First-principles data

At the CAM-B3LYP level, rhombohedral In₃Ga₅P₂As₆ in R3m shows a theoretical minimum vertical band gap of 2.941 eV. According to r²SCAN+rVV10, SrPd2SiAs in I4mm has an average volume per atom of 18.8 Å³ per atom. At the vdW-DF2 level, Mg2Al2Te4Se in P-3m1 (-0.5% uniaxial strain along [1-100]) shows an average volume per atom of 31.3 Å³ per atom. According to r²SCAN, trigonal CdZn₃SSe₃ in P3m1 (lattice fixed to that of MgZn₃SSe₃) (remark: without LO-TO splitting) has an ω_max(Γ) of 326 cm-1. According to GGA-PBEsol, hexagonal ZnTe in P6₃mc (at a pressure of 1 GPa) (remark: without LO-TO splitting) has an ω_max(Γ) of 206 cm-1. Experiment gives ZnTe (F-43m) at ambient pressure a highest zone-centre phonon of 176.8 cm⁻¹ (inelastic neutron scattering at room temperature). At the GGA-PBEsol level, monoclinic Ti₇MnGe₄ in C2/m (+0.8% isotropic strain within the (001) plane) shows a theoretical bandgap energy of 0.00 eV. According to GGA-PBEsol, NaLiO2 in P-6m2 (remark: doubtful: two programs disagree under PBEsol) has a static dielectric constant κ of 27.0. At the r²SCAN level, tetragonal AlB₂P₂As in I-4m2 (+1.5% isotropic strain within the (100) plane) shows a minimum optical phonon frequency ω_min at the Γ point (imaginary modes negative) of 162.5 cm-1, an average κL at 300 K of 111.6 W/mK, an in-plane (⊥ c) lattice thermal conductivity at 300 K of 133.0 W/mK and a lattice thermal conductivity (κxx + κyy + κzz)/3 at 300 K with one isotope per element of 113.9 W/mK. According to evGW@r²SCAN, tetragonal K₂GaH₅ in P4/mmm (lattice fixed to that of K₂AlH₅) has a theoretical bandgap energy of 3.95 eV. According to GGA-PBEsol, Hf2PbC in P63/mmc has a heat of formation of -0.70 eV per atom. According to r²SCAN, Cs2SiP2 in Ibam has a theoretical bandgap energy of 1.62 eV. According to GGA-PBEsol, Sr2NbO4 in I4/mmm has an average volume per atom of 14.3 Å³ per atom. At the r²SCAN level, rhombohedral BaTiO₃ (+0.8% isotropic strain within the (11-20) plane) shows an average volume per atom of 13.2 Å³ per atom. Experimentally, unstrained BaTiO3 (R3m) has a volume of 12.84 Å³/atom (diffraction). At the PET-OMat-S (machine-learned potential) level, wolframite InTaO4 in P2/c (remark: without LO-TO splitting) shows an ω_max(Γ) of 781 cm-1. As measured, it has a highest zone-centre phonon of 829 cm⁻¹ (powder, Raman scattering). At the r²SCAN level, tetragonal Nb₂Rh₂In in I4/mmm shows a density of states within about 0.4 eV of the Fermi energy of 0.804 states/eV per atom and a maximum phonon frequency at Γ (simulation cell) of 248.3 cm-1. At the GGA-PBEsol level, tetragonal V₂FeW in P4/mmm shows a theoretical bandgap energy of 0.00 eV. According to WC, MoInZn2 in P4/mmm has an average volume per atom of 16.9 Å³ per atom. At the GGA-PBEsol level, Mg2SiO4 in P-3m1 (+2% biaxial strain in the (0001) plane) (remark: without LO-TO splitting) shows an ω_max(Γ) of 950 cm-1. Experiment gives unstrained Mg2SiO4 (Fd-3m) a highest zone-centre phonon of 834 cm⁻¹ (Raman). According to GGA-PBEsol, orthorhombic LuGeNO₂ in Imma has a theoretical minimum vertical band gap of 1.575 eV. According to HSE, cubic RuPt₇ in Fm-3m has a heat of formation of 0.05 eV per atom. According to GGA-PBEsol, monoclinic Co₂NiPt₃Cu₆ in C2/m has a bulk modulus K of 211 GPa. At the HSE level, orthorhombic Y₂Ni₄Si₂AsP in Amm2 shows a theoretical bandgap energy of 0.00 eV. At the r²SCAN level, cubic TiCrNiAl in F-43m (uniaxial strain ∥ [001]: +2.4%) shows a magnetic moment per atom of 1.25 μB/atom. According to r²SCAN, tetragonal Ti₅WAu₂ in P-4m2 has a density of 10.44 g/cm^3, a ⟨dNN⟩ of 2.584 Å, a lattice parameter a of 5.055 Å, a c lattice constant of 5.088 Å and a mean W-site bond distance (CN = 14) of 2.935 Å.